Computed values

We ran PBE on Bi4Sn [I4/mmm, tetragonal] and found that its mass per unit volume is 10.14 g cm⁻³, its nearest-neighbor distance averaged over all atoms is 3.364 Å, its unit-cell edge length a is 4.224 Å, its lattice parameter c is 17.53 Å and its average nearest-neighbor distance at the 8-coordinate Sn site is 3.413 Å.
We ran PBEsol on ordered Ga0.125Al0.875N [Cm, monoclinic] (at 7.5 GPa) and found that its m_h* (harmonic average over directions) is 0.692 mₑ.
We ran PET-MAD-S 1.6+D3(BJ) (machine-learned potential) on indium arsenide (InAs) (+1% uniaxial strain along [111]) (remark: without LO-TO splitting) and found that its highest-frequency Γ mode without LO–TO splitting is 210 cm⁻¹. Measurements on unstrained InAs (F-43m) find a highest zone-centre phonon of 215 cm⁻¹ (polycrystal, far-infrared reflectivity).
When Ba2NiB6O12 [R-3, rhombohedral] is calculated with PBEsol (remark: doubtful), the electron band mass is 5.06 mₑ.
We ran rVV10 on Pb2ZnF6 [I4/mmm, tetragonal] and found that its wavenumber of the lowest-lying optical phonon at the Brillouin zone centre (negative if imaginary) is -47.07 cm⁻¹.
When SrTaNO2 [I4/mcm, tetragonal] (on the lattice of SrBiNO2) is calculated with PBEsol, the calculated band gap is 0.56 eV. In experiments on unstrained SrTaNO2 (I4/mcm), the band gap is 2.1 eV.
We ran PBE on HfZrN [Cmmm, orthorhombic] and found that its electronic density of states near the Fermi level (within about 0.2 eV) is 0.458 states/eV per atom.
When ScAl3O6 [R3, rhombohedral] is calculated with SevenNet-l3i5+D3(BJ) (machine-learned potential) (remark: without LO-TO splitting), the highest-frequency Γ mode without LO–TO splitting is 719 cm⁻¹.